DFT results

According to HSE06, SrAu2Si2 in I4/mmm, #139 (in the unit cell of SrCu2Si2) has a density of states within about 0.2 eV of the Fermi energy of 0.216 states/eV per atom. At the r²SCAN level, RaAuSeF in P4/nmm (-1.5% biaxial strain in the (110) plane, other dimensions held) shows a total energy per atom referenced to zero strain of 3.975 meV/atom and a mean in-plane stress (negative in compression) of -1.873 GPa. At the PBEsol level, InAlP2 in P-4m2 (+1% biaxial strain in the (001) plane) shows a lowest zone-centre optic mode frequency (negative when imaginary) of 97.71 cm^-1, a mean phonon thermal conductivity κ_ph at a temperature of 300 K of 34.20 W/m·K, a basal-plane (⊥ c) lattice thermal conductivity at T = 300 K of 37.87 W/m·K, a κ_L,c(300 K) of 26.87 W/m·K and a lattice thermal conductivity (κ_xx + κ_yy + κ_zz)/3 at 300 K with one isotope per element of 34.28 W/m·K. At the PBEsol level, RbK3I4Br2Cl2 in P1 shows a shear modulus (VRH average) of 4.34 GPa, a Young's modulus (Voigt–Reuss–Hill average) of 11.55 GPa, a frequency of the highest optical mode at Γ in the computed cell of 187.5 cm^-1, a mixing energy relative to Rb2I2BrCl and K2I2BrCl in the Cm structure of -0.344 meV/atom, a Poisson's ratio (Hill) of 0.330 and an aggregate compressional wave velocity V_P of 2.270 km/s. At the r²SCAN level, NbO (niobium monoxide) in Pm-3m, #221 (uniaxial strain ε = +0.5% along [111]) (remark: without LO-TO splitting) shows a highest-frequency Γ mode without LO–TO splitting of 492 cm^-1. According to PBEsol, RbHS (rubidium hydrosulfide) in P2_1/m, #11 (in the unit cell of CsHS) has a static k value of 10.3. At the PBEsol level, Mo2CuRh in I4/mmm, #139 (remark: without LO-TO splitting) shows a highest-frequency Γ mode without LO–TO splitting of 229 cm^-1. Experimentally, KNbF6 (P-4c2) has a volume of 16.85 Å³/atom (diffraction). According to HSE06, KNbF6 (potassium hexafluoroniobate) in Fm-3m, #225 has an average volume per atom of 23.7 Å^3/atom. At the PBEsol level, CaLa2TiO6 in R3, #146 shows an average volume per atom of 13.5 Å^3/atom. According to PET-MAD-S 1.6 (machine-learned potential), Zr2Pt2GaSb in I-42d (at 1 GPa) has a lowest zone-centre optic mode frequency (negative when imaginary) of 92.96 cm^-1. At the HSE06 level, La3Ni2Au2 in C2/m, #12 shows a formation energy from the elements of -0.61 eV/atom. According to SevenNet-l3i5 (machine-learned potential), La2YTl3Se6 in C2/m, #12 has a formation energy from the elements of -1.44 eV/atom.